DFT results

When Ti4Bi2H (space group I4/mmm) is calculated with r²SCAN+rVV10, the atomic volume is 17.4 A^3/atom.

When HgGa2S4 (space group I-42m) is calculated with HSE06+D3, the atomic volume is 21.6 A^3/atom. Experiment gives HgGa2S4 (I-4) a volume of 22.21 Å³/atom (diffraction).

We ran DFT-r2SCAN on NdGaSi (space group I41md) and found that its atomic volume is 21.1 A^3/atom.

We ran DFT-PBE on LaIr (space group Fm-3m) and found that its atomic volume is 25.9 A^3/atom.

When Th3N3Te2 (space group I4/mmm) is calculated with r²SCAN+rVV10, the atomic volume is 22.9 A^3/atom.

We ran DFT-r2SCAN on Ta3MoC4 (space group Pm-3m) and found that its atomic volume is 10.9 A^3/atom.

When CaHF (space group P42/mmc) is calculated with DFT-r2SCAN, the atomic volume is 13.3 A^3/atom.

When Ra2Pd2AgTl (space group Cm) is calculated with DFT-r2SCAN, the atomic volume is 29.5 A^3/atom.

When MoGaAl4 (space group P6322) (no spin) is calculated with DFT-r2SCAN, the atomic volume is 15.2 A^3/atom.

When ilmenite NaNbO3 is calculated with r²SCAN+rVV10, the atomic volume is 12.6 A^3/atom. In the lab, it shows a volume of 12.83 Å³/atom (diffraction).

We ran DFT-PBEsol on orthorhombic Ni3Sb and found that its atomic volume is 12.4 A^3/atom. In the lab, it shows a volume of 13.02 Å³/atom (diffraction).

When SrPd6Bi (space group P4/mmm) is calculated with DFT-r2SCAN, the atomic volume is 17.9 A^3/atom.